compound, space group, system, method, remark, result, measured
face-centered cubic Ti, -, -, DFT (PBE), -, DOS near E_F (about ±0.4 eV) 1.624 states/eV per atom, -
Mn2Fe3, C2/m, -, DFT (PBEsol), -, net magnetization 1.60 μB per atom, -
PdNi2, I4/mmm, -, MACE-MPA-0 (machine-learned potential), without LO-TO splitting, highest phonon wavenumber at q = 0 (without LO–TO splitting) 241 cm-1, -
SnSi3GeC3, Cm, -, r2SCAN meta-GGA, doubtful: the cell and its end members may not have kept one structure, formation energy referenced to the Cm phases of SnSi3Ge4 and SnSi3C4 -249.7 meV per atom, -
beta-Li3PO4, Pmn21, "neutral Li vacancy (site 1 of 2), 32-atom cell", HSE06 hybrid DFT, -, theoretical widest band gap in the vicinity of the Fermi level 7.183 eV; theoretical electronic gap between occupied and empty levels 0.000 eV; total magnetic moment per cell 1 μ_B; maximum atom-resolved spin moment 0.143 μ_B, "undoped Li3PO4 (Pnma): optical gap 8.37 eV (single crystal, 78 K, optical absorption edge at K = 100 cm-1)"
ordered In0.5Ga0.5Se, P-3m1, "2D form, thickness of 2 layers", r2SCAN+D4, -, theoretical energy gap 1.50 eV, -
(110)-oriented Hf3TiC2N2 surface, P4mm, film 9.1 angstroms in thickness, r2SCAN meta-GGA, -, WF 2.90 eV, -
(100)-oriented GeZrO4 surface, Cmmm, film 6.5 angstroms in thickness, rigid-ion Morse (force field), -, surface energy per unit area 2.21 J/m², -